Calculated properties

[DFT-PBEsol] rhombohedral perovskite LaAlO₃, +2% uniaxial strain parallel to [11-20]: average volume per atom = 10.9 Å³ per atom; vs experiment: unstrained LaAlO3 (R-3c): volume = 11.05 Å³/atom (diffraction)
[DFT-r2SCAN] Mg₄BiSbAs₂O₁₂ (space group Amm2, No. 38): average high-frequency dielectric constant = 3.382, mean long-wavelength refractive index = 1.839
[DFT-r2SCAN] AgBaOH (space group P4/nmm, No. 129): average volume per atom = 16.1 Å³ per atom
[DFT-r2SCAN] NaYIn₂Cl₆ (space group R3, No. 146): formation enthalpy = -1.87 eV atom⁻¹